Computed values

At the HSE06 hybrid DFT level, BaHfCr2O7 (Imma) shows a largest spin moment on one atom of 1.879 μB.

According to LAK, Pb3Ru2O7 (I4/mmm) (remark: doubtful) has a largest spin moment on one atom of 1.401 μB.

At the r2SCAN meta-GGA level, Li6Fe5NiO12 (C2/m, #12) shows a largest spin moment on one atom of 4.120 μB.

According to PBE+U, Na2VO3 (Pnma, #62) has a largest spin moment on one atom of 1.050 μB.

At the PBE+U level, BaNiWSnO6 (F-43m, #216) shows a largest spin moment on one atom of 1.722 μB.

According to PBE+U, Ni2In2O5 (Cmc21, #36) has a largest spin moment on one atom of 1.810 μB.

At the DFT-LDA level, AlVO2Se2 (P-6m2, #187) (at 2 GPa) shows a largest spin moment on one atom of 0.362 μB.

At the r2SCAN meta-GGA level, Rb2CrW3O12 (C2/m, #12) shows a largest spin moment on one atom of 1.990 μB.

At the RPBE level, CdMnTi2O6 (R3, #146) shows a largest spin moment on one atom of 4.461 μB.

At the DFT (PBE) level, CuIn2Al3O8 (Cm, #8) shows a largest spin moment on one atom of 0.083 μB.

At the r2SCAN meta-GGA level, Mn3Ta2O8 (C2/c) shows a largest spin moment on one atom of 4.480 μB.

According to rev-vdW-DF2, NiBr3 (R-3, #148) (on the lattice of CrBr3) has a largest spin moment on one atom of 0.652 μB.

According to r2SCAN meta-GGA, Ba3Fe2TiO8 (Ama2) has a largest spin moment on one atom of 3.950 μB.

According to HSE06 hybrid DFT, FeSe (Fm-3m, #225) (remark: not the ground state) has a largest spin moment on one atom of 3.669 μB.

At the r2SCAN meta-GGA level, elpasolite Rb2KCrF6 shows a largest spin moment on one atom of 2.844 μB.

At the r2SCAN meta-GGA level, VHfZrNbO8 (I-4, #82) (at 4.5 GPa) shows a largest spin moment on one atom of 1.487 μB.

At the DFT (PBEsol) level, Sr2HfRuO6 (P4/mmm, #123) (remark: not the ground state; doubtful) shows a largest spin moment on one atom of 0.651 μB.

According to DFT (PBE), V4CP2 (P-62m) has a largest spin moment on one atom of 0.000 μB.

At the DFT-LDA level, KNaFeF4 (I4mm, #107) shows a largest spin moment on one atom of 3.486 μB.

According to DFT (PBE), LiMoP2O8 (P3, #143) has a largest spin moment on one atom of 0.886 μB and an energy relative to the P21/c structure of 28.13 meV/atom.

According to DFT (PBE), Rh4V3Ge6 (I4/mmm, #139) has a largest spin moment on one atom of 0.730 μB.

According to DFT (PBE), VMnNiGa (P-43m, #215) has a largest spin moment on one atom of 0.000 μB.

According to DFT (PBEsol), CePO4 (P6222, #180) has a largest spin moment on one atom of 0.978 μB.

According to DFT-LDA, KNiF3 (P4/mmm) (at 1.5 GPa) has a largest spin moment on one atom of 1.626 μB. As measured, KNiF3 (perovskite, Pm-3m) at ambient pressure has an ordered moment of 1.9 μB (for Ni, neutron diffraction).

According to optB86b-vdW, rhombohedral LaFeO3 (spins alternating (0001) planes) has a largest spin moment on one atom of 3.661 μB and an energy relative to the ferromagnetic start of 65.88 meV per Fe atom. When LaFeO3 (Pnma) is measured, the ordered moment is 4.6 μB (for Fe).

At the r2SCAN+rVV10 level, a sheet of TiCl3 shows a largest spin moment on one atom of 0.884 μB.

According to DFT (PBE), rhombohedral CrBr3 has a largest spin moment on one atom of 2.761 μB. Measurements on it find an ordered moment of 2.74 μB (rhombohedral layered, for Cr, 6 K, neutron powder diffraction).

According to r2SCAN meta-GGA, BaMn3SnO9 (P-6c2, #188) has a largest spin moment on one atom of 2.880 μB.

According to DFT (PBE), TaWCo4 (P-3m1, #164) has a largest spin moment on one atom of 0.000 μB.

At the HSEsol level, MgCoTi2O6 (R3, #146) shows a largest spin moment on one atom of 2.701 μB.

According to LDA+U, rhombohedral BiFeO3 (R3c) has a largest spin moment on one atom of 4.219 μB. In the lab, BiFeO3 (R3c) shows an ordered moment of 3.75 μB (R3c, for Fe).

At the HSEsol level, Ba4FeNiO8 (Pc, #7) (+2.25% biaxial strain in the (001) plane, other dimensions held) shows a largest spin moment on one atom of 2.984 μB.